Calculated properties

SG4 gives Ga2Ag2SSe3 (C2, no. 5) a volume of 23 Å³/atom. DFT-r2SCAN gives Ga4HgAs4Te (R3m, no. 160) a volume of 25 Å³/atom. TM predicts that CV2 (P-3m1, no. 164) (remark: doubtful: the cell isn't fully relaxed) has a volume of 11 Å³/atom. Experiment gives CV2 (Pbcn) a volume of 10.99 Å³/atom (diffraction). SOGGA11 predicts that Al6P5As (P-4m2, no. 115) (under uniaxial strain of -0.8% in the [001] direction) has a volume of 21 Å³/atom. r2SCAN+rVV10 gives AlBN2 (Pm, no. 6) (under uniaxial strain of +2% in the [100] direction) a volume of 10 Å³/atom. DFT-HSE06 predicts that GaNiTi4C2 (P-6m2, no. 187) has a volume of 13 Å³/atom. r2SCAN+rVV10 predicts that ZrTeS4 (P2/m, no. 10) has a volume of 24 Å³/atom. DFT-r2SCAN gives AlB2N3 (I-4m2) (at 4.5 GPa) a volume of 7 Å³/atom. r2SCAN+D3(BJ)-ATM predicts that Ga2Y3Mg (P4/mmm, no. 123) has a volume of 24 Å³/atom. MACE-MPA-0 (machine-learned potential) gives ZnTeO4 (P2/c) (+1.2% biaxial strain in the (010) plane) a volume of 12 Å³/atom. WC gives GeSi2 (P-3m1, no. 164) (-0.5% biaxial strain parallel to (0001)) a volume of 21 Å³/atom. rVV10 predicts that WMoTe4 (Cmm2) has a volume of 27 Å³/atom.